Computed values

With SevenNet-l3i5 (machine-learned potential), we obtain for UPO (P4/nmm, No. 129) (remark: without LO-TO splitting) an ω_max(Γ) of 335 cm^-1.

Calculations on NpIr2Si2 (P4/nmm) (+2.25% uniaxial strain along [001], other dimensions held) with PET-OMat-S (machine-learned potential) (remark: not the ground state; without LO-TO splitting) yield an ω_max(Γ) of 407 cm^-1.

With DFT (r2SCAN), we obtain for MgCdY6In4 (P4/mmm, No. 123) (remark: without LO-TO splitting) an ω_max(Γ) of 235 cm^-1.

Calculations on HfPt2 (I4/mmm, No. 139) with SevenNet-0 (machine-learned potential) (remark: without LO-TO splitting) yield an ω_max(Γ) of 137 cm^-1.

With DFT (PBEsol), we obtain for an atomically thin sheet of SnSe (in-plane strain: +1.5%, biaxial) (remark: without LO-TO splitting) an ω_max(Γ) of 203 cm^-1.

With r2SCAN+D3(BJ), we obtain for cinnabar-type HgSe (P = 1 GPa) (remark: without LO-TO splitting) an ω_max(Γ) of 219 cm^-1. In the lab, HgSe (F-43m) at ambient pressure shows a highest zone-centre phonon of 132 cm⁻¹ (far-infrared reflectivity).

Calculations on HfPd2In (P4/mmm, No. 123) (-1.5% [100] uniaxial strain) with PET-OMat-S (machine-learned potential) (remark: without LO-TO splitting) yield an ω_max(Γ) of 149 cm^-1.

With DFT (r2SCAN), we obtain for La3PbB (Pm-3m, No. 221) (remark: without LO-TO splitting) an ω_max(Γ) of 131 cm^-1.

Calculations on WMo7 (Fm-3m, No. 225) with DFT (r2SCAN) (remark: without LO-TO splitting) yield an ω_max(Γ) of 286 cm^-1.

With DFT (PBEsol), we obtain for AlNb2Mo (Fm-3m, No. 225) (remark: without LO-TO splitting) an ω_max(Γ) of 322 cm^-1.

With rVV10, we obtain for C10H8Br2Fe (P2_1, No. 4) (P = 3 GPa) (remark: without LO-TO splitting) an ω_max(Γ) of 3196 cm^-1. In the lab, C10H8Br2Fe (P21) at ambient pressure shows a highest zone-centre phonon of 3110 cm⁻¹ (powder, 295 K, FTIR in KBr pellet).

Calculations on RuAsTe (P2_1, No. 4) with PET-OMat-S (machine-learned potential) (remark: without LO-TO splitting) yield an ω_max(Γ) of 281 cm^-1.

With SevenNet-l3i5 (machine-learned potential), we obtain for Ga2Si2O7 (C2/m, No. 12) (remark: without LO-TO splitting) an ω_max(Γ) of 1192 cm^-1.

With DFT (PBEsol), we obtain for CrMnF6 (R-3) (remark: without LO-TO splitting) an ω_max(Γ) of 575 cm^-1.

Calculations on CoPd5 (Amm2) with PET-OMat-S (machine-learned potential) (remark: without LO-TO splitting) yield an ω_max(Γ) of 218 cm^-1.

Calculations on Pb3SeTe2 (I4/mmm) with WC (remark: without LO-TO splitting) yield an ω_max(Γ) of 118 cm^-1.